Formula, Space group, Functional, Mean atomic volume [A^3/atom], measured
1T-tantalum carbosulfide, P-3m1, r2SCAN+rVV10, 16.0, -
SrN4, I41/amd, r2SCAN+rVV10, 18.3, -
FeGeO3, P1, r2SCAN+U, 10.2, FeGeO3 (C2/c): volume 11.36 Å³/atom (diffraction)
Ag5Ga6O12, Pmmn, r2SCAN, 12.2, -
MnTiSi2, Pbam, r2SCAN, 13.2, -
Pt2Ge, P6_3/mmc, r2SCAN, 16.9, -
BeBi2S4, P2_1/c, r2SCAN, 24.3, -
CaScHf3N5, C2/m, r2SCAN, 12.0, -
Cu2LiPSe4, I-4, HSE06+D3, 20.0, -
Tl7Ru8O28, R-3m, r2SCAN, 12.3, -
Sn4Rh2MnRb3O14, P-1, r2SCAN, 16.6, -
calcium dihydroxide (Ca(OH)2), P-3m1, r2SCAN, 10.8, volume 10.96 Å³/atom (diffraction)
CdCO2I2, P-1, r2SCAN+rVV10, 25.8, -
gallium(III) arsenate (GaAsO4), I4_1md, r2SCAN, 9.5, "GaAsO4 (P3121): volume 13.63 Å³/atom (293 K, diffraction)"
calcium difluoride (CaF2), P4_2/mnm, HSE06, 16.0, CaF2 (Fm-3m): volume 13.59 Å³/atom (diffraction)
Ti2TaOs2Au2, I4/mmm, r2SCAN, 15.8, -